Compound & Space group & Theory & Average volume per atom [A^3/atom] & experimental value \\
\hline
C$_{3}$ClO$_{3}$Tc & I-43m & r2SCAN+rVV10 & 16.2 & - \\
AlCuGaZr & Pmmm & r2SCAN meta-GGA & 16.1 & - \\
Tl2TbErSe4 & P2/m & r2SCAN+rVV10 & 28.3 & - \\
AcCl$_{6}$InRb$_{2}$ & P2$_{1}$/c & r2SCAN+rVV10 & 34.7 & - \\
Ca2Zn2Ge & C2/m & r2SCAN meta-GGA & 22.9 & - \\
AcAl2AmO6 & P42/ncm & r2SCAN meta-GGA & 11.1 & - \\
Ni4CuGa & C2/m & r2SCAN meta-GGA & 11.0 & - \\
Ge$_{2}$La$_{3}$Pd$_{7}$ & I4/mmm & r2SCAN meta-GGA & 20.2 & - \\
Pb2YbSbO6 & C2/m, No. 12 & r2SCAN meta-GGA & 14.1 & - \\
B$_{2}$Co$_{3}$Lu & P6/mmm & r2SCAN meta-GGA & 10.4 & volume = 10.77 Å³/atom (diffraction) \\
Y2InGa & P4/mmm & r2SCAN meta-GGA & 24.5 & - \\
InRh$_{4}$Sc$_{2}$Zn & R-3m & r2SCAN meta-GGA & 15.6 & - \\
RbNaBi2O4 & C2 & r2SCAN meta-GGA & 20.2 & - \\
La$_{2}$Mg$_{4}$NiRh & Amm2 & r2SCAN meta-GGA & 22.7 & - \\
GeNa$_{2}$O$_{6}$U & P4$_{2}$/m & r2SCAN meta-GGA & 14.0 & - \\
Cl$_{3}$H$_{6}$O$_{6}$Rb$_{3}$Te & R-3c & r2SCAN meta-GGA & 17.1 & - \\
C$_{16}$H$_{14}$N$_{8}$S$_{2}$ & P2$_{1}$/c & r2SCAN+rVV10 & 10.3 & - \\
La$_{6}$OPd$_{2}$ & P2$_{1}$/c & r2SCAN meta-GGA & 28.7 & - \\
CeBi2Cu2O4S2 & I4/mmm & r2SCAN meta-GGA & 15.6 & - \\
K3NaU2Se6 & C2/m & r2SCAN+rVV10 & 29.3 & - \\
Cr$_{3}$Cs$_{3}$NdO$_{12}$ & C2/c & r2SCAN meta-GGA & 19.1 & volume = 18.92 Å³/atom (diffraction) \\
BiLaSe$_{3}$ & Pnma & r2SCAN+rVV10 & 27.3 & - \\
AsB$_{2}$Nb$_{5}$ & I4/mcm & r2SCAN meta-GGA & 14.3 & - \\
Ti3Ni2Cu3 & P-62m & r2SCAN meta-GGA & 13.4 & - \\